First-principles data

When cubic NaLaSn2O6 (#225) is calculated with PBE, the density is 6.071 g cm⁻³.

When a sheet of PbCl2 is calculated with PBEsol, the calculated direct gap Eg,dir is 3.583 eV.

We ran PBE on trigonal CoPtCu (#156) (+1.5% (0001) biaxial strain) and found that its total magnetic moment per atom is 0.7 μB per atom.

We ran PBE on trigonal MgZn5O6 (#156) (+1.6% equibiaxial strain in (10-10), other strain components zero) and found that its mean NN distance is 2.020 Å, its shortest Mg–X distance (X in the first shell) is 2.004 Å and its d_max from Mg to its first coordination shell is 2.024 Å.

We ran PBEsol on ScGa2In3N6 (C2/m) (+2% uniaxial strain along [001]) and found that its directionally averaged hole effective mass (harmonic mean) is 0.609 m_0, its strain energy per atom is 3.936 meV/atom and its tension-positive uniaxial stress is 5.608 GPa.

We ran PBE on trigonal CaZn2P2 (#164) and found that its formation energy is -0.8 eV atom⁻¹.

When monoclinic ordered Ge0.5Si0.5OS (#5) ([010], [100] shear strain component = +1.5%) is calculated with PBEsol, the calculated Eg is 2.4 eV.

When trigonal ordered Cd0.5Zn0.5S (#156) is calculated with HSE06, the calculated direct gap Eg,dir is 2.421 eV.

When tetragonal ordered Hf0.5Zr0.5NbO4 (#115) is calculated with PBE, the V/N is 11 Å³/atom.

We ran PBEsol on GaIn3O6 (Pm) (+1% uniaxial strain along [100]) and found that its calculated Eg is 0.8 eV.

When orthorhombic ordered Mg0.25Zn0.5Hg0.25Se (#25) (+1% (001) biaxial strain) is calculated with PBE+D3(BJ), the minimum optical phonon frequency ω_min at the Γ point (imaginary modes negative) is 22.29 cm^-1.

When monoclinic LaCN (#12) is calculated with PBEsol (remark: doubtful: the cell isn't fully relaxed), the minimum optical phonon frequency ω_min at the Γ point (imaginary modes negative) is -437.6 cm^-1.

We ran PBE on orthorhombic ordered Sc0.5In0.25Al0.25N (#47) (-1.5% (001) biaxial strain) and found that its d_max from N to its first coordination shell is 2.365 Å and its out-of-plane strain ε⊥ for the (001) orientation is 0.761 %.

We ran r²SCAN on a nanosheet of NbSeI2 and found that its IP is 5.4 eV.

When Sc4Ga3N7 (C2/m) is calculated with HSE06, the calculated Eg is 1.7 eV.

When ZrAg (P4/mmm) is calculated with r²SCAN, the K0 is 107 GPa.

We ran PBEsol on Ti2Ag (I4/mmm) (at 1.5 GPa) and found that its calculated Eg is 0.0 eV.

When trigonal MgGe2SnSe5 (#156) is calculated with WC (remark: doubtful), the density of states within about 0.2 eV of the Fermi energy is 0.210 states/eV per atom.

When monoclinic ordered In0.4Ga0.6As0.4Sb0.6 (#8) (lattice fixed to that of In2Al3As2Sb3) is calculated with PBEsol, the mean NN distance is 2.586 Å and the average distance from the Ga site to its 4 nearest neighbors is 2.573 Å.

When monoclinic ordered Si0.5Ge0.5 (#11) (+1% (001) biaxial strain) is calculated with PBE, the electron band mass is 0.15 m_0.

We ran r²SCAN on orthorhombic Sn3Pb3Si2 (#25) (under an applied pressure of 1 GPa) and found that its density of states within about 0.2 eV of the Fermi energy is 0.151 states/eV per atom.

We ran rVV10 on hexagonal ordered Mo0.5W0.5Te2 (#187) (remark: without LO-TO splitting) and found that its top zone-centre optical mode is 271 cm^-1.

When monoclinic Mg2ZnS2Se (#8) is calculated with LDA, the formation energy is -1.2 eV atom⁻¹.

We ran PBE on hexagonal HfW5N6 (#187) and found that its density of states within about 0.4 eV of the Fermi energy is 0.493 states/eV per atom.

When monoclinic ScInSiGeO7 (#5) (ordered C2 structure with 0% unlike-atom pairs) is calculated with LAK (remark: doubtful: it includes the strain energy of another functional's geometry), the formation energy is -2.7 eV atom⁻¹.

When trigonal ordered Sn0.125Si0.875C (#156) is calculated with r²SCAN, the electron band mass is 0.39 m_0.

When trigonal LiBiS2 (#156) (under an applied pressure of 6 GPa) is calculated with LDA, the calculated Eg is 0.5 eV.

Experimentally, InP (zinc blende (B3), F-43m) has a highest zone-centre phonon of 306.9 cm⁻¹ (confocal micro-Raman). When NaCl-type indium(III) phosphide is calculated with optB88-vdW (remark: without LO-TO splitting), the top zone-centre optical mode is 150 cm^-1.

We ran BLYP on hexagonal ScCr2 (#194) and found that its calculated Eg is 0.0 eV.

When C49 titanium disilicide (#63) is calculated with r²SCAN+rVV10, the density of states within about 0.2 eV of the Fermi energy is 0.252 states/eV per atom.

Experimentally, Ni (Fm-3m) has a volume of 10.94 Å³/atom (293 K, diffraction). We ran PET-OMat-S (machine-learned potential) on cubic Ni (nickel) (#225) and found that its V/N is 11 Å³/atom.

When rhombohedral RuNi (#166) is calculated with PBEsol, the density is 11.03 g cm⁻³, the mean NN distance is 2.555 Å, the a-axis length is 2.589 Å, the unit-cell parameter c is 12.43 Å and the average distance from the Ni site to its 12 nearest neighbors is 2.572 Å.